formula  symmetry  case  functional  V/N [Å³/atom]  experiment
VPdAu  Pmmm  uniaxial strain ∥ [001]: -1%  GGA-PBEsol  14.6  -
Ni2Se3  R-3m  -  rev-vdW-DF2  17.3  -
YRh2GaGe  P4/nmm  -  MACE-MPA-0 (machine-learned potential)  17.9  -
lithium metavanadate  R-3  -  GGA-PBEsol  9.6  -
GeBr3  R-3  -  PBEsol+D3  31.8  -
C6H18AlCl3N2  Pnma  uniaxial strain ∥ [100]: +1%  r2SCAN+D4  10.0  unstrained C6H18AlCl3N2 (Pnma): volume 10.38 Å³/atom (203 K, diffraction)
Hf3Ir  Pm-3n  -  SOGGA  18.5  -
BaCaTi2O6  Cm  -  r²SCAN  12.2  -
YMnPtP2  I-4m2  -  GGA-PBEsol  14.9  -
Ti3Cu5Al2  P4/mmm  -  EAM (force field)  14.6  -
Zn2Ga3AlO8  R-3m  -  r²SCAN  10.1  -
Mg4Sn3  Immm  at 1.5 GPa  r²SCAN  22.6  -
urea phase IV (CH4N2O)  -  at 1 GPa  PET-MAD-S 1.6+D3(BJ) (machine-learned potential)  7.6  -
Ag3CuBr8  R-3m  -  r²SCAN  25.5  -
L12 TiIr3  -  at 4 GPa  GGA-PBEsol  13.9  TiIr3 (Pm-3m) at ambient pressure: volume 14.21 Å³/atom (diffraction)
CsCl-type IrAl  -  uniaxial strain ∥ [110]: +3%  SCAN  13.3  -